DFT results

SrCa2MgPb2 (Pmn21) | GGA-PBE | lattice parameter a: 5.098 Å | b-axis length: 8.176 Å | lattice parameter c: 9.979 Å
CdZnO2 (Pmc21) | GGA-PBEsol | lattice parameter a: 3.380 Å | b-axis length: 5.990 Å | lattice parameter c: 5.491 Å | density ρ: 6.267 g/cm^3 | avg. NN distance rNN: 2.025 Å | closest atom–atom distance: 1.961 Å
Ti4Ge3Si5 (C2), antimony dopant on a germanium site (site 2 of 3), 1 out of 9 | r²SCAN | lattice parameter a: 4.903 Å | b-axis length: 8.427 Å | lattice parameter c: 8.640 Å | average nearest-neighbor distance at the 10-coordinate dopant site: 2.786 Å | volumetric strain based on volume per atom: 1.464 %
LaLuO3 (lanthanum lutetium oxide) (P3m1) | GGA-PBEsol | lattice parameter a: 3.748 Å | lattice parameter c: 5.873 Å | density ρ: 8.412 g/cm^3 | avg. NN distance rNN: 2.270 Å | closest atom–atom distance: 2.143 Å
monoclinic hafnium oxide | GGA-PBEsol | lattice parameter a: 5.098 Å | b-axis length: 5.174 Å | lattice parameter c: 5.265 Å [measured: a = 5.116, b = 5.172, c = 5.295 Å (on the paper's own axes)]
GeSi3O8 (C2/m), aluminum dopant on a silicon site (site 2 of 2), dopant: Al, 11.1% | GGA-PBEsol | lattice parameter a: 8.533 Å | b-axis length: 5.491 Å | lattice parameter c: 4.273 Å | average nearest-neighbor distance at the 6-coordinate dopant site: 1.870 Å | volumetric strain based on volume per atom: 1.262 %
Ru2RhPt (Pmm2), Au substituting for Ru (next to 2 Pt, 4 Rh and 6 Ru), 12.5% Au | GGA-PBEsol | lattice parameter a: 2.727 Å | b-axis length: 4.378 Å | lattice parameter c: 4.701 Å | average nearest-neighbor distance at the 12-coordinate dopant site: 2.758 Å | volumetric strain based on volume per atom: 1.728 %
4H-SnS2 (P63mc) | PBE+D3(BJ) | lattice parameter a: 3.663 Å | lattice parameter c: 11.61 Å | density ρ: 4.500 g/cm^3 | avg. NN distance rNN: 2.579 Å | mean layer spacing: 5.807 Å [measured: a = 3.65, c = 11.8 Å (berndtite-4H); SnS2 (α): density 4.5 g/cm³]